Computed values

1. hexagonal Ga$_2$SeTe [P$\bar{6}$m2, #187]: PBE+D3(BJ) elastic constant C33 37.83 GPa, elastic constant C44 9.71 GPa
2. rhombohedral strontium lanthanum tantalum oxide (Sr$_2$LaTaO$_6$) [R$\bar{3}$, #148]: GGA-PBEsol bulk modulus 129 GPa
3. B2 NiGa [Pm-3m]: GGA-PBEsol bulk modulus 177 GPa
4. NiFe [Pm-3m]: GGA-PBE volume 11.7 Å³ per atom [observed: NiFe (P4/mmm): volume 11.49 Å³/atom (diffraction)]
5. monoclinic HfNNbO$_3$ [P2$_1$, #4]: MACE-MPA-0 (machine-learned potential) lowest optical phonon at the zone centre (negative if imaginary) 94.50 cm⁻¹
6. Al4P3As [Pm]: PET-MAD-S 1.6+D3(BJ) (machine-learned potential) (remark: without LO-TO splitting) highest zone-center phonon frequency 437 cm⁻¹
7. trigonal GeSi$_2$Sn [P3m1, #156], +2.4% (11$\bar{2}$0) biaxial strain, out-of-plane dimension fixed: GFN1-xTB (tight binding) energy relative to the unstrained cell 12.72 meV/atom, mean in-plane stress, positive in tension 3.202 GPa
8. orthorhombic GeSi$_3$W$_2$ [Amm2, #38]: GGA-PBEsol formation energy -0.32 eV per atom
9. tetragonal O$_2$Zr, ε_[100] = -1%, uniaxial: revPBE energy relative to the unstrained cell 0.781 meV/atom, uniaxial stress, positive in tension -2.123 GPa
10. trigonal As$_2$Ga$_3$Sb [P3m1, #156]: GGA-PBE (remark: without LO-TO splitting) highest zone-center phonon frequency 246 cm⁻¹
11. orthorhombic osmium antimonide (OsSb$_2$) [Pnnm, #58]: PET-OMat-S (machine-learned potential) (remark: without LO-TO splitting) highest zone-center phonon frequency 226 cm⁻¹
12. γ-CuI, under biaxial strain of -2% in the (111) plane: GFN1-xTB (tight binding) theoretical band gap 2.67 eV [observed: unstrained CuI (sphalerite, F-43m): band gap 3.06 eV (298 K)]